DFT results

Task: estimate the PBE+D3 result for Al2SSe2 (P3m1, trigonal) (at 3 GPa).
Answer: computed lowest direct bandgap 1.266 eV

Task: estimate the DFT-PBEsol result for VW3 (Cmmm) (+1.6% biaxial strain in the (010) plane) (remark: without LO-TO splitting).
Answer: highest optical phonon frequency at Γ 259 cm⁻¹

Task: estimate the DFT (r2SCAN) result for Ge2Sn (P-3m1, trigonal) (remark: without LO-TO splitting).
Answer: highest optical phonon frequency at Γ 261 cm⁻¹

Q: What does DFT-PBE give for cubic perovskite SZO?
A: The ρ is 5.173 g/cc, the mean NN distance is 2.261 Å, the lattice parameter a is 4.176 Å and the mean distance d_avg of the 12 nearest atoms from the Sr site is 2.953 Å.
In experiments on it, the density is 5.48 g/cm³ (cubic, theoretical (X-ray) density) and a = 4.154 Å (cubic perovskite, high-temperature phase, stable above 1360 K).

Task: estimate the DFT (LDA) result for ZnCd2Se2Te (P3m1).
Answer: computed E_gap 0.23 eV

Task: estimate the hybrid DFT (HSE06) result for Nd2NiO4 (Fmmm, orthorhombic) (at 5 GPa).
Answer: magnetic moment 0.00 μB per atom

Q: What does MACE-MPA-0 (machine-learned potential) give for Ba2PbSnO6 (P4/mmm, tetragonal) (remark: without LO-TO splitting)?
A: The highest optical phonon frequency at Γ is 608 cm⁻¹.

Q: What does DFT-PBE give for Mn3SO6 (R3, rhombohedral)?
A: The computed E_gap is 0.59 eV.

Task: estimate the DFT (r2SCAN) result for an ultrathin sheet of Ga6Te3SeS2 (remark: doubtful).
Answer: CBM depth below vacuum 3.73 eV

Task: estimate the DFT (LDA) result for beta-titanium (at 10 GPa).
Answer: cell volume per atom 14.8 Å^3/atom
Experiment gives Ti (Im-3m) at ambient pressure a volume of 17.68 Å³/atom (298 K, diffraction).

Q: What does HSE06@PBE give for KBiTe2 (R-3m)?
A: The computed lowest direct bandgap is 1.781 eV.

Q: What does GFN1-xTB (tight binding) give for GeSi5N8 (I-4) (+0.8% biaxial strain in the (001) plane)?
A: The computed lowest direct bandgap is 3.804 eV.

Task: estimate the DFT-PBEsol result for SrFeCdBi (I4/mmm, tetragonal).
Answer: magnetic moment 0.00 μB per atom

Task: estimate the hybrid DFT (HSE06) result for a sheet of WMoS4.
Answer: CBM depth below vacuum 4.01 eV

Q: What does DFT (LDA) give for w-boron nitride?
A: The conduction-band effective mass is 0.41 m_e.

Task: estimate the BLYP result for CuBiO3 (R-3c, rhombohedral) (at 6 GPa) (remark: doubtful).
Answer: density of states within about 0.2 eV of the Fermi energy 0.302 states/eV per atom